Computed values

In3GaAs3P (#123) (+1.2% biaxial strain in the (001) plane) was studied in SCAN, where its near-Fermi-level density of states (DOS, window half-width ≈ 0.2 eV) equals 0.543 states/eV per atom.
Within LDA, CoI3 (C2/m) (+0.8% uniaxial strain along [010]) is found to have a cell volume per atom of 27.5 Å³ per atom.
Within r2SCAN, MgPb4SSe4 (#87) (-0.5% biaxial strain in the (001) plane) is found to have a direction-averaged hole mass m_h (harmonic mean) of 0.223 mₑ.
Within MS-B86bl, Sc3Ir2Ag3 (#189) is found to have a heat of formation of -0.52 eV/atom.
Within r²SCAN+D3(BJ), C5H5Br2N (Pca21) (at 4.5 GPa) is found to have a lattice parameter along the a axis of 14.30 angstrom, a b of 3.799 angstrom, a unit cell dimension c of 10.34 angstrom, a ρ of 2.827 g/cm3, a ⟨d_NN⟩ of 1.227 angstrom and a minimum first-shell coordination distance d_min of N of 1.059 angstrom. In the lab, C5H5Br2N (Pca21) shows a = 14.273, b = 4.601, c = 10.753 Å (297 K, diffraction, on the paper's own axes).
Within r²SCAN+rVV10, GeClI (#62) (on the lattice of SnClI) is found to have a calculated bandgap energy of 2.43 eV.
In2CuCrS4 (Amm2) was studied in MACE-MPA-0 (machine-learned potential), where its bulk modulus equals 50 GPa.
Mg2SiO4 (#122) was studied in B3LYP, where its calculated bandgap energy equals 6.90 eV. As measured, Mg2SiO4 (forsterite, Pnma) has an optical gap of 7.5 eV (single crystal, onset of absorption, possibly excitonic, band gap may be higher, optical transmission).
Within HISS, Pt2Ti3Si4 (#156) is found to have a near-Fermi-level density of states (DOS, window half-width ≈ 0.2 eV) of 0.547 states/eV per atom.
Within GW (G₀W₀@r²SCAN), In2Al2BP5 (#8) (+1.2% biaxial strain in the (010) plane) is found to have a calculated bandgap energy of 1.53 eV.
Sc2OsNi (P4/mmm) was studied in PET-OMat-S (machine-learned potential), where its heat of formation equals -0.48 eV/atom.
Ca2Pd3AgGa4 (#115) was studied in r2SCAN, where its heat of formation equals -0.64 eV/atom.